DFT results

LaYTa2O8 (space group P2) / vdW-DF-C09 / calculated widest gap near the Fermi level: 3.851 eV / calculated gap between filled and empty levels: 3.851 eV
Al2CTe (space group R3m) / r2SCAN / calculated widest gap near the Fermi level: 0.205 eV / calculated gap between filled and empty levels: 0.205 eV
ordered AlP0.75As0.25 (space group R3m), Ga_Al defect (site 3 of 4), 1 of 16 replaced / PBE0@PBE / calculated widest gap near the Fermi level: 2.708 eV / calculated gap between filled and empty levels: 2.708 eV
ordered ZnS0.5Se0.5 (space group R3m) / PBEsol / calculated widest gap near the Fermi level: 1.418 eV / calculated gap between filled and empty levels: 1.418 eV
ordered Ge0.4Si0.6 (space group C2/m) / r2SCAN / calculated widest gap near the Fermi level: 0.713 eV / calculated gap between filled and empty levels: 0.713 eV
ferroelectric lithium metatantalate, Zn_Li defect, 1 of 14 replaced / PBE / calculated widest gap near the Fermi level: 3.619 eV / calculated gap between filled and empty levels: 0.000 eV [experimental value: undoped LiTaO3 (R3c): optical gap 4.64 eV (single crystal, optical absorption)]
TaMo2ReS8 (space group Pmm2) / HSE06 / calculated widest gap near the Fermi level: 1.114 eV / calculated gap between filled and empty levels: 1.114 eV
Ti2SnS6 (space group P-3m1) / PBE0 / calculated widest gap near the Fermi level: 1.515 eV / calculated gap between filled and empty levels: 1.515 eV
BC2N (space group P2221), (010) biaxial strain, ε_∥ = -0.8% / PBE / calculated widest gap near the Fermi level: 2.158 eV / calculated gap between filled and empty levels: 2.158 eV [experimental value: unstrained BC2N (phase not stated): band gap 2.0 eV]
Al2Ga2BP5 (space group Cm), neutral P_Ga defect (site 2 of 2), simulation box of 30 atoms / MS2 / calculated widest gap near the Fermi level: 1.121 eV / calculated gap between filled and empty levels: 0.000 eV
Mg2Zn5O7 (space group R3m) / PBE / calculated widest gap near the Fermi level: 1.173 eV / calculated gap between filled and empty levels: 1.173 eV
magnesium thioindate (MgIn2S4) (space group I41/amd), Si_In defect, 1 of 8 replaced / RPBE / calculated widest gap near the Fermi level: 1.336 eV / calculated gap between filled and empty levels: 0.000 eV